DFT results

Task: estimate the vdW-DF2 result for TiSiO$_4$ (space group #109).
Answer: calculated min. direct gap 1.556 eV

Q: What does WC give for zinc-blende ZnSe (space group #216)?
A: The calculated min. direct gap is 1.367 eV.
As measured, it has a band gap of 2.7 eV (zincblende, 298 K).

Task: estimate the PBE result for Si$_3$Ge$_5$ (space group #6) (-1% biaxial strain parallel to (010)).
Answer: calculated min. direct gap 0.209 eV

Task: estimate the HSE06 result for SnSi$_3$O$_8$ (space group #71) (+3% biaxial strain parallel to (010)).
Answer: calculated min. direct gap 4.774 eV

Q: What does PBEsol give for Al3PAs2 (space group Imm2)?
A: The calculated min. direct gap is 1.439 eV.

Q: What does HSE06@PBE give for YAlO$_3$ (space group #74) (-1% biaxial strain parallel to (001))?
A: The calculated min. direct gap is 6.235 eV.

Task: estimate the HSE06@PBE result for ZrO2 (space group P42/nmc).
Answer: calculated min. direct gap 6.206 eV
Experiment gives ZrO2 (tetragonal, P42/nmc) a smallest direct gap of 5.87 eV (film, nanostructure, 5 nm layers in Al2O3 nanolaminate, Al2O3 absorption subtracted, optical transmission and reflection).

Q: What does PBE0 give for CdZn$_3$Te$_4$ (space group #156) (uniaxial strain ε = +0.5% along [0001])?
A: The calculated min. direct gap is 2.309 eV.

Q: What does HSE03 give for α-V$_2$O$_5$ (under 1 GPa)?
A: The calculated min. direct gap is 3.273 eV.
In the lab, V2O5 (Pmmn) at ambient pressure shows a smallest direct gap of 2.3 eV (powder, diffuse reflectance).

Q: What does PBEsol0 give for Zn$_5$S$_2$Se$_2$Te (space group #119) (uniaxial strain ε = +1% along [001])?
A: The calculated min. direct gap is 2.705 eV.

Q: What does HSE06@PBE give for cubic perovskite PbSnO$_3$?
A: The calculated min. direct gap is 3.929 eV.
When PbSnO3 (Fd-3m) is measured, the band gap is 2.8 eV (powder, UV-vis diffuse reflectance).

Q: What does PBE give for Hf$_3$Si$_3$N$_8$ (space group #6) (same cell size and shape as Ge$_3$Si$_3$N$_8$)?
A: The calculated min. direct gap is 1.700 eV.